monoclinic NiB3C (P21/c); DFT (PBE); V/N 8 A^3/atom
monoclinic SrHfSb6 (Cm); RPBE; V/N 31 A^3/atom
orthorhombic PrFeB4 (Pbam); DFT (PBE); V/N 10 A^3/atom
SnSiO4 (Cmmm), +1% biaxial strain in the (001) plane; rigid-ion Morse (force field); V/N 10 A^3/atom
WMoO6 (Imma); optB88-vdW; V/N 14 A^3/atom
NaZnCO3F (P-6m2); PBE+D3; V/N 12 A^3/atom
diamond cubic Si (Fd-3m); GFN1-xTB (tight binding); V/N 22 A^3/atom; vs experiment: volume 20.02 Å³/atom (300 K, diffraction)
orthorhombic Cs2MnTe2 (Ibam), -3% uniaxial strain along [010]; DFT (PBEsol); V/N 41 A^3/atom; vs experiment: unstrained Cs2MnTe2 (Ibam): volume 43.20 Å³/atom (diffraction)
orthorhombic ordered In0.5Al0.5P0.5Sb0.5 (Pmm2), +2.25% uniaxial strain along [100]; PET-OMat-S (machine-learned potential); V/N 28 A^3/atom
monoclinic NbV3S8 (C2/m); DFT (r2SCAN) (remark: doubtful); V/N 18 A^3/atom
rhombohedral B2NAs (R3m); DFT (PBE); V/N 10 A^3/atom
trigonal ordered Mg0.25Zn0.75S0.5Se0.5 (P3m1); DFT (PBEsol); V/N 22 A^3/atom
BaAl2ZrO6 (R32); DFT (PBEsol); V/N 11 A^3/atom
24R-SiC; PET-MAD-S 1.6 (machine-learned potential); V/N 10 A^3/atom; vs experiment: volume 10.37 Å³/atom (24-layer polytype, diffraction)
tetragonal Pb2CdF6 (I4/mmm); DFT (PBE); V/N 16 A^3/atom
hexagonal Sc6NiTe2 (P-62m), -0.8% uniaxial strain along [11-20]; DFT-LDA; V/N 20 A^3/atom
hexagonal ordered Cr2Ga0.5In0.5C (P-6m2); DFT-LDA; V/N 11 A^3/atom
trigonal InGaAlN3 (P3m1), +2.4% uniaxial strain along [0001]; MACE-MPA-0 (machine-learned potential); V/N 13 A^3/atom
rock-salt AgCl; revPBE; V/N 24 A^3/atom; vs experiment: volume 21.33 Å³/atom (diffraction)
hexagonal Li2Fe3TeO8 (P63mc), +0.75% biaxial strain in the (0001) plane; DFT (PBE); V/N 11 A^3/atom
orthorhombic TiNbO4 (Cmmm); DFT (PBEsol); V/N 11 A^3/atom
tetragonal In2AlSb3 (I-4m2); DFT (PBEsol); V/N 33 A^3/atom
Rh2CdSn (Fm-3m); DFT (PBEsol); V/N 16 A^3/atom
tetragonal Ba2SrPBi (P4/mmm); MACE-MPA-0 (machine-learned potential); V/N 40 A^3/atom
Rb2Li2TeSe3 (P3m1), at 0.5 GPa; WC; V/N 30 A^3/atom
CaAg2GeO4 (I-42m); DFT (PBEsol); V/N 15 A^3/atom
NbV (Cmmm), -2.4% biaxial strain in the (010) plane; DFT (PBE); V/N 16 A^3/atom
orthorhombic TiF2Cl2 (Cmmm); CHGNet 0.3.0+D3(BJ) (machine-learned potential); V/N 23 A^3/atom
cubic ZrSiO4 (F-43m); MACE-MPA-0 (machine-learned potential); V/N 24 A^3/atom; vs experiment: ZrSiO4 (I41/amd): volume 10.95 Å³/atom (diffraction)
hexagonal MnSb; DFT (PBEsol); V/N 20 A^3/atom; vs experiment: volume 21.42 Å³/atom (diffraction)
monoclinic ordered Sn0.75Si0.25O2 (P2); DFT (PBE); V/N 11 A^3/atom
cubic La2TiVO6 (Fm-3m); DFT (r2SCAN); V/N 12 A^3/atom